Computed values

Compound; Space group; Case; Functional; Volume [Å^3/atom]; observed
Ca3PtO4; I4/mmm; -; MACE-MPA-0 (machine-learned potential); 14.4; -
Ga₅P₄As; No. 44; -; PET-OMAD-S (machine-learned potential); 20.6; -
AgGaTe₂ (silver gallium telluride); No. 122; -; PET-OMAD-S+D3(BJ) (machine-learned potential); 28.9; volume = 29.51 Å³/atom (diffraction)
Ag₂ZrTeO₆; No. 146; -; HSE06; 14.2; -
MoAlSi; Fdd2; -; SOGGA; 14.0; -
Nb₂FePtSn₂; No. 122; -; r2SCAN+rVV10; 18.7; -
PbSi₃Ge₄; No. 156; -; r2SCAN; 23.6; -
HfPtGa; No. 194; -; optB88-vdW; 17.2; -
ScAgSe2; P-3m1; at 1 GPa; PBEsol; 20.5; -
PbSi₄C; No. 44; -1.2% [010] uniaxial strain; r2SCAN; 19.1; -
KLiSO4; F-43m; -; HSE06; 16.0; KLiSO4 (P63): volume = 14.12 Å³/atom (diffraction)
Cd₃ZnS₃Te; No. 6; (010) biaxial strain, ε = +1%; r2SCAN; 26.3; -
Cu6AlGe; P-6m2; -; r2SCAN; 12.2; -
GaIn3As4; P-3m1; -; HSE06; 22.1; -
V₂O₅ (vanadia); No. 2; at p = 3 GPa; PBEsol; 11.8; V2O5 (Pmmn) at ambient pressure: volume = 12.91 Å³/atom (diffraction)
Cs₂TiSe₃; No. 63; -; HSE06; 35.6; -
Sr₇CaP₄; No. 160; -; PBEsol; 39.8; -
CaTiF₅; No. 15; -; HSE06; 15.1; volume = 14.94 Å³/atom (293 K, diffraction)
Cs2RbTlCl4; I4/mmm; -1% uniaxial strain along [001]; r2SCAN+D3(BJ)-ATM; 38.0; -
In₄SnSb; No. 99; -; LDA; 26.1; -
KB₃S₅; No. 1; -; PBEsol; 20.4; -
half-Heusler NbRuSb; No. 216; -; HSE06; 19.1; -
Ba₂IrO₄; No. 139; -0.5% [110] uniaxial strain; r2SCAN; 15.3; -
YAuCuIn; No. 44; -; PET-MAD-S 1.6 (machine-learned potential); 19.7; -